Computed values

Formula & Symmetry & Case & Method & Remark & Result & lab value \\
\hline
PdF$_5$ & C2/c, monoclinic & - & rev-vdW-DF2 & - & mean distance from Pd to its 6 nearest neighbours 1.913 Å & - \\
RbBS$_3$ & P2$_1$/c, monoclinic & (001) surface, t$_{film}$ = 11.2 Å & LDA & - & ionization potential 4.92 eV & - \\
Hf$_6$ZrCN$_6$ & R3m, rhombohedral & neutral N vacancy ($\mathrm{V_{N}}$) (site 3 of 6), 56-atom supercell & r2SCAN & - & density of states within about 0.4 eV of the Fermi level 0.284 states/eV per atom & - \\
Zn4HfSnO8 & P2/m & F substituting for O (next to 2 Sn and 2 Zn), 1 in 16 & r2SCAN & - & substitution energy 0.81 eV & - \\
SrPt4Ga2 & P42/mnm & (001) surface, 4.0 Å film & HSE06 & doubtful: it includes the strain energy of another functional's geometry & surface energy 1.35 J/m² & - \\
ordered Zn$_{0.6}$Cd$_{0.2}$Hg$_{0.2}$Se$_{0.2}$Te$_{0.8}$ & Pm, monoclinic & - & PBEsol & - & volume 29.1 Å³ per atom & - \\
Hf$_2$TiTaN & P4/mmm, tetragonal & Nb substituting for Hf ($\mathrm{Nb_{Hf}}$), substitution level 1/12 & HSE06 & - & density of states within about 0.4 eV of the Fermi level 0.470 states/eV per atom & - \\
Sc$_2$SbSe & R-3m, rhombohedral & Bi substituting for Sc ($\mathrm{Bi_{Sc}}$), substitution level 1/14 & HSE06 & - & density of states within about 0.4 eV of the Fermi level 0.388 states/eV per atom & - \\
Ca$_2$ZnGa$_4$Al$_3$ & P-4m2, tetragonal & - & PBEsol & - & density of states within about 0.4 eV of the Fermi level 0.235 states/eV per atom & - \\
YbAuIn$_2$ & Cmcm, orthorhombic & - & r2SCAN & - & lattice constant a 4.550 Å; lattice constant c 7.570 Å; density 10.74 g/cm³; mean distance to the nearest neighbour 2.888 Å; mean distance from Au to its 9 nearest neighbours 2.958 Å & a = 4.559, b = 10.764, c = 7.552 Å (diffraction, on the paper's own axes) \\
Zr$_2$Si & I4/mcm, tetragonal & Mg substituting for Zr ($\mathrm{Mg_{Zr}}$), substitution level 1/16 & r2SCAN+SOC & - & density of states within about 0.4 eV of the Fermi level 0.608 states/eV per atom & - \\
CaBSi & P-6m2, hexagonal & C substituting for B ($\mathrm{C_{B}}$), 25% C doping & MN12-SX & - & density of states within about 0.4 eV of the Fermi level 0.283 states/eV per atom & - \\
SrRh$_6$SiAs$_3$ & P-6m2, hexagonal & neutral Rh self-interstitial ($\mathrm{Rh_{i}}$), 33-atom cell, μ$_i$ = μ$_i$(pure element) & r2SCAN+SOC & - & defect formation energy 4.29 eV & - \\
MgLa2Sn9 & P4/mmm & neutral Sn vacancy (site 2 of 4), 24-atom cell & optB86b-vdW & - & density of states within about 0.4 eV of the Fermi level 0.563 states/eV per atom & - \\
K3NaZn2Sn2 & Pm & - & LDA & - & theoretical gap between filled and empty levels 0.126 eV & - \\
CaAuGa & C2/m, monoclinic & (001) surface, t$_{film}$ = 10.7 Å & SCAN+rVV10 & doubtful: it includes the strain energy of another functional's geometry & surface energy 0.76 J/m² & - \\
Y$_3$Ag$_8$ & - & thin film exposing the (001) face, approx. thickness: 11 Å, orientation: {210} (parent cubic basis), substitution: Li for outermost Ag & HSE12s & - & density of states within about 0.2 eV of the Fermi level 0.425 states/eV per atom & - \\
Ti3Mo2 & R-3m & - & WC & - & density of states within about 0.2 eV of the Fermi level 1.277 states/eV per atom & - \\
ScSb$_3$Se$_4$S$_2$ & Pm, monoclinic & - & PET-OMat-S+D3(BJ) (machine-learned potential) & - & shear modulus (Hill average) 19.90 GPa; Young's modulus (Hill average) 50.56 GPa; highest zone-centre vibration of the computed cell 276.7 cm⁻¹; Poisson's ratio (Hill average) 0.270 & - \\
V$_2$Mo & - & thin film exposing the (110) face, approximately 11 Å thick, with Nb on the outermost V sites & HSE12s & - & theoretical band gap 0.00 eV & - \\
BaZn$_2$Bi$_2$ & I4/mmm, tetragonal & P substituting for Bi ($\mathrm{P_{Bi}}$), 10% P doping & r2SCAN & - & lattice constant a 5.053 Å; lattice constant c 10.80 Å; mean distance from the doped site to its 4 nearest neighbours 2.531 Å; change in volume per atom -2.838 % & - \\
PdGeS3 & C2/m & Si substituting for Ge, 1 in 6 & LDA & doubtful: it includes the strain energy of another functional's geometry & substitution energy -0.94 eV & - \\
VMoPt14 & P4/mmm & neutral H interstitial, 32-atom cell, from the pure elements & r2SCAN & - & defect formation energy 0.56 eV & - \\
CaZnIn & P-62m, hexagonal & (10-10) surface, t$_{film}$ = 18.8 Å & HSE06 & - & theoretical band gap 0.00 eV & - \\
Rb4KI5 & I4/mmm & (110) surface, 14.5 Å film & HSEsol & - & theoretical smallest direct gap 4.733 eV & - \\
Co4AsSb3 & Pmm2 & Bi substituting for As, 1 in 4 & r2SCAN & - & substitution energy 0.95 eV & - \\
TiCuAgF$_8$ & P3m1, trigonal & - & r2SCAN & doubtful: the cell and its end members may not have kept one structure & energy of mixing from TiAg2F8 and TiCu2F8 in the P-3m1 structure 14.14 meV/atom & - \\
CdHg$_5$S$_6$ & P1, triclinic & neutral Hg vacancy ($\mathrm{V_{Hg}}$) (site 3 of 3), 24-atom cell, μ$_i$ = μ$_i$(pure element) & MACE-MPA-0+D3(BJ) (machine-learned potential) & - & defect formation energy 2.25 eV & - \\
KNa$_2$VO$_4$ & I-42m, tetragonal & (100) surface, t$_{film}$ = 8.6 Å & HSE06 & - & mean distance to the nearest neighbour 1.963 Å; distance between the film's outermost nuclei 7.594 Å; shortest distance between two atoms 1.681 Å & - \\
Ti$_5$Sb$_3$ & - & thin film exposing the (101) face, approximately 7 Å thick, with Zr on the outermost Ti sites & PBEsol & - & work function 3.74 eV & - \\
Y$_5$Ga$_2$Sn & Fmmm, orthorhombic & Cd substituting for Sn ($\mathrm{Cd_{Sn}}$), substitution level 1/4 & PBEsol & doubtful: it relaxed to a cell whose proportions differ from the given one's by over 8% & substitution energy 1.68 eV & - \\
MoSe$_3$ & Cmcm, orthorhombic & - & BEEF-vdW & - & density of states within about 0.4 eV of the Fermi level 0.595 states/eV per atom & - \\